Simulation summary

Formula & Space group & Case & measured & Functional & V/N [A^3/atom] \\
\hline
Re2PtC & R-3m & - & - & r2SCAN & 12.5 \\
As$_{2}$CrO$_{12}$Zr$_{2}$ & Pbcn & - & - & r2SCAN & 16.5 \\
indium gallium aluminum antimonide In$_{2}$GaAl$_{14}$Sb$_{17}$ & Cm & - & - & r2SCAN+rVV10 & 29.7 \\
Ca$_{3}$CeKO$_{13}$V$_{3}$ & P$\bar{1}$ & - & - & r2SCAN+U & 13.9 \\
chromium iridium tungsten oxide CrIrWO$_{6}$ & P4$_{2}$nm & - & - & r2SCAN+U & 10.7 \\
AgSe$_{5}$Ta$_{35}$Te$_{5}$ & I4 & - & - & r2SCAN+rVV10 & 20.2 \\
KTi3N4 & P63/mmc & - & - & r2SCAN & 11.1 \\
AlI (aluminum monoiodide) & Cmcm & treated as non-magnetic & - & r2SCAN+U+rVV10 & 29.5 \\
potassium magnesium oxide K$_{4}$MgO$_{3}$ & P2$_{1}$ & - & - & r2SCAN+rVV10 & 17.2 \\
BaCaZn intermetallic & P4/nmm & - & - & r2SCAN & 36.2 \\
Ba$_{2}$SiTe$_{4}$ & P2$_{1}$/m & - & - & r2SCAN+rVV10 & 37.1 \\
Ca3SnBr8 & R-3m & - & - & r2SCAN+rVV10 & 32.6 \\
Cu$_{2}$ScSe$_{3}$TeY & Pm & - & - & HSE06 & 23.9 \\
cesium barium strontium bromide Cs$_{2}$BaSrBr$_{6}$ & P2$_{1}$/c & - & - & r2SCAN & 43.4 \\
Sc4Al2O9 & P21/c & - & - & PBEsol & 11.4 \\
Ta$_{3}$In intermetallic & Pm$\bar{3}$n & - & - & r2SCAN & 18.6 \\
NaRh2H7 & Cmmm & - & - & r2SCAN & 8.1 \\
Al$_{2}$Ga$_{2}$MgSe$_{6}$Te$_{2}$Zn & P3m1 & - & - & r2SCAN+rVV10 & 25.2 \\
CuK$_{3}$O$_{32}$Pd$_{24}$Pr$_{4}$ & Imm2 & - & - & PBEsol & 12.2 \\
TaCo & R-3m & - & - & r2SCAN & 14.0 \\
PbLu15W7TcO48 & P1 & - & - & r2SCANh & 11.9 \\
Ga$_{2}$Ge$_{3}$TeZr$_{3}$ & Pmmn & - & - & r2SCAN & 19.4 \\
Ba26MgO27 & R3m & - & - & r2SCAN0 & 20.9 \\
LaPt$_{3}$Be$_{2}$ intermetallic & P6/mmm & - & - & r2SCAN & 15.6 \\
samarium bismuth oxide Sm$_{3}$BiO$_{6}$ & Ia$\bar{3}$ & - & - & HSEsol & 16.1 \\
calcium titanium oxide CaTi$_{2}$O$_{5}$ & Cmcm & - & - & r2SCAN & 12.6 \\
Sc$_{5}$Bi$_{3}$ intermetallic & P6$_{3}$/mcm & - & - & r2SCAN+rVV10 & 24.0 \\
potassium tin oxide K$_{2}$Sn$_{3}$O$_{7}$ & Pnma & - & - & r2SCAN & 14.1 \\
MnMoO$_{4}$ (manganese molybdate) & Cmcm & - & MnMoO4 (C2/m): volume 14.23 Å³/atom (diffraction) & r2SCAN & 13.8 \\
CaInN & Cmcm & - & - & r2SCAN+rVV10 & 17.6 \\
Bi4W2TeO15 & C2/c & - & - & r2SCAN+U & 13.4 \\
Ba$_{15}$GdMgO$_{40}$Sc$_{15}$ & P1 & - & - & r2SCAN & 15.5 \\